{"formula": "B5P3AsSb", "sg": "#160", "case": "Ge_{P} defect (site 3 of 3), 1 out of 12", "xc": "GFN1-xTB (tight binding)", "calculated largest E_g near the Fermi energy [eV]": 1.004, "calculated E_LUMO − E_HOMO [eV]": 0.000}
{"formula": "VCr3", "sg": "#123", "xc": "GGA-PBEsol", "electronic density of states near the Fermi level (within about 0.4 eV) [states/eV per atom]": 0.608}
{"formula": "Mn3Co2IrSi6", "sg": "#12", "xc": "r²SCAN", "ΔH_f [eV per atom]": -0.3}
{"formula": "YHBrI", "sg": "P-3m1", "case": "sheet, 1 layer", "xc": "MS0", "remark": "doubtful", "electron affinity (EA) [eV]": 2.4}
{"formula": "CrSbS3", "sg": "#62", "case": "(001) surface, 12.5 Å thick layer", "measured": "bulk CrSbS3 (Pnma): band gap 0.9 eV (resistivity against temperature)", "xc": "r²SCAN+rVV10", "calculated band gap [eV]": 1.0}
{"formula": "Zr5Co2Ga", "sg": "#140", "case": "Cd_{Ga} defect, 1 out of 4", "xc": "r²SCAN", "a-axis lattice constant [angstrom]": 7.209, "unit-cell parameter c [angstrom]": 11.70, "⟨d⟩ from the doped site to its 10 NNs [angstrom]": 3.045, "change in average atomic volume [%]": 1.115}
{"formula": "tetragonal CePdAl3", "case": "(100) surface, 6.4 Å thick layer", "xc": "r²SCAN", "avg. NN distance r_NN [angstrom]": 2.609, "height difference between the highest and lowest nuclei in the film [angstrom]": 4.434, "smallest interatomic separation [angstrom]": 2.392}
{"formula": "ScNi4As2", "sg": "#136", "case": "V_{Ni} (q = 0) defect, 28 atoms per supercell, pure elements as reference", "xc": "MACE-MPA-0 (machine-learned potential)", "ΔE_f [eV]": 0.7}
{"formula": "ScAsO3", "sg": "#160", "xc": "SOGGA11", "bulk elastic modulus [GPa]": 65}
{"formula": "rutile NiF2", "sg": "#136", "case": "Cl_{F} defect, 1 out of 16", "xc": "r²SCAN", "a-axis lattice constant [angstrom]": 4.722, "unit-cell parameter c [angstrom]": 3.088, "⟨d⟩ from the doped site to its 3 NNs [angstrom]": 2.221, "change in average atomic volume [%]": 4.022}
{"formula": "PtPd6Au2", "sg": "#12", "xc": "EAM (force field)", "average volume per atom [Å^3/atom]": 15}
{"formula": "MgCdZn5O7", "sg": "#160", "case": "Cu_{i} (q = 0) defect, 42 atoms per supercell, pure elements as reference", "xc": "HSE", "remark": "doubtful: it includes the strain energy of another functional's geometry", "ΔE_f [eV]": 2.8}